Calculations on barium boride (BaB6) [Pm-3m] with optB88-vdW yield a formation energy of -0.48 eV/atom. Experiment gives it a formation enthalpy of -79.6 kcal/mol (298 K). Calculations on face-centered cubic gold with rev-vdW-DF2 yield an elastic constant C33 of 168 GPa, an elastic constant C44 of 29.9 GPa and an elastic constant C66 of 29.9 GPa. As measured, it has a C44 of 45.4 GPa (single crystal, 0 K). With LAK, we obtain for CsCl-type AgLa a volume of 30.3 Å³/atom. As measured, AgLa (Pm-3m) has a volume of 26.58 Å³/atom (diffraction). Calculations on Sr-åkermanite (distrontium magnesium disilicate) with HSEsol yield a lattice constant a of 7.960 Å and a lattice constant c of 5.119 Å. As measured, Sr2MgSi2O7 (P-421m) has a = 8.01, c = 5.164 Å (powder X-ray diffraction). Calculations on aurous iodide (AuI) [P42/ncm] with HSE06+D3 yield a volume of 31.0 Å³/atom. Experiment gives it a volume of 32.48 Å³/atom (diffraction). With HSEsol, we obtain for ferroelectric sodium nitrite a bulk modulus of 28 GPa. Experimentally, NaNO2 (Imm2) has a bulk modulus of 21.9 GPa (single crystal, diamond-anvil single-crystal XRD). Calculations on Fe2As [P4/nmm] with rVV10 yield a spin moment of Fe of 2.43 μB. Measurements on it find an ordered moment of 2.05 μB (for Fe, 290 K, Fe II site). With r²SCAN+rVV10, we obtain for monoclinic copper difluoride a cohesive energy of 3.82 eV per atom. Experiment gives it a cohesive energy of 3.55 eV per atom (heats of formation).